r²SCAN+rVV10 predicts that MgTeMoO6 (space group P21212) has an average volume per atom of 13 A^3/atom. As measured, it has a volume of 13.12 Å³/atom (296 K, diffraction).

DFT (r2SCAN) gives Ti3MoSi4C8 (space group R3m) (P = 1.5 GPa) an average volume per atom of 12 A^3/atom.

PET-OMat-S (machine-learned potential) predicts that KBaI2Br (space group P4/mmm) (P = 1.5 GPa) has an average volume per atom of 53 A^3/atom.

rVV10 gives SiBi4Se7 (space group P-3m1) ((0001)-plane biaxial strain: -1.5%) an average volume per atom of 28 A^3/atom.

HSEsol+SOC predicts that MoCr3Al2C2 (space group P3m1) has an average volume per atom of 11 A^3/atom.

hybrid DFT (HSE06) predicts that Pt2Cu (space group Fd-3m) has an average volume per atom of 16 A^3/atom.

r²SCAN+D3(BJ) gives 4Ha-tantalum diselenide ((0001)-plane biaxial strain: +4.5%) an average volume per atom of 24 A^3/atom. In experiments on unstrained TaSe2 (P63/mmc), the volume is 21.67 Å³/atom (diffraction).

DFT (LDA) predicts that alpha-NbPd3 ((001)-plane biaxial strain: +2.4%) has an average volume per atom of 15 A^3/atom. In experiments on unstrained NbPd3 (I4/mmm), the volume is 15.01 Å³/atom (diffraction).

hybrid DFT (HSE06) gives Ca4Bi2O (space group I4/mmm) ((100)-plane biaxial strain: +3%) an average volume per atom of 28 A^3/atom.

DFT (PBEsol) predicts that SrCu2O2 (space group I41/amd) has an average volume per atom of 14 A^3/atom.

DFT (r2SCAN) predicts that Cu2CrGeSe4 (space group Pmn21) has an average volume per atom of 22 A^3/atom.

vdW-DF2 predicts that Mg3Y2Co2 (space group C2/m) has an average volume per atom of 21 A^3/atom.

r²SCAN+D3(BJ) gives InGaAlS3 (space group Cm) an average volume per atom of 23 A^3/atom.

r²SCAN+rVV10 predicts that Mo2TaSe2Te4 (space group P3m1) has an average volume per atom of 25 A^3/atom.

r²SCAN+rVV10 predicts that Sn2SBr2 (space group R-3m) has an average volume per atom of 30 A^3/atom.

rMS-RPBEl gives Ca2HfMoO6 (space group Fm-3m) an average volume per atom of 13 A^3/atom.

MACE-MPA-0 (machine-learned potential) gives CdGa4S7 (space group C2/c) an average volume per atom of 24 A^3/atom.

DFT (PBEsol) predicts that Ir4Mn (space group C2/m) (P = 4 GPa) has an average volume per atom of 13 A^3/atom.

hybrid DFT (HSE06) gives Hf3PAs (space group Cmcm) an average volume per atom of 19 A^3/atom.

GFN1-xTB (tight binding) predicts that In2Ga3Al3As8 (space group P3m1) (P3m1 ordering, 0% unlike pairs) has an average volume per atom of 23 A^3/atom.

CHGNet 0.3.0 (machine-learned potential) predicts that Au2Co2TeO6 (space group C2/m) ((010)-plane biaxial strain: +4.5%) has an average volume per atom of 15 A^3/atom.

vdW-DF-cx gives CaIrIn (space group Pnma) an average volume per atom of 22 A^3/atom.

r²SCAN+D3(BJ) predicts that C2HgN2 (space group I-42d) has an average volume per atom of 20 A^3/atom. When it is measured, the volume is 20.90 Å³/atom (diffraction).

DFT (r2SCAN) predicts that Pu2InSi (space group P4/mmm) (remark: not the ground state) has an average volume per atom of 24 A^3/atom.

WC gives cadmium diarsenide (space group I4122) an average volume per atom of 25 A^3/atom.

DFT (r2SCAN) predicts that K4CuAgSbBi (space group Cm) (+1.5% uniaxial deformation along [001]) has an average volume per atom of 34 A^3/atom.

DFT (LDA) gives NiRhAl2 (space group Imm2) an average volume per atom of 13 A^3/atom.

DFT (PBEsol) gives SrCrS2 (space group P4/nmm) an average volume per atom of 22 A^3/atom.

DFT (PBEsol) predicts that In5GaN5As (space group Cm) ((001)-plane biaxial strain: -1%) has an average volume per atom of 16 A^3/atom.

PET-OMat-S (machine-learned potential) predicts that TaVP2O10 (space group P4mm) (P = 6 GPa) has an average volume per atom of 11 A^3/atom.

DFT (r2SCAN) gives NiGe4 (space group P3121) ((0001)-plane biaxial strain: +2%) an average volume per atom of 17 A^3/atom.

r²SCAN-L predicts that Pb2Sn3O8 (space group C2/m) has an average volume per atom of 16 A^3/atom.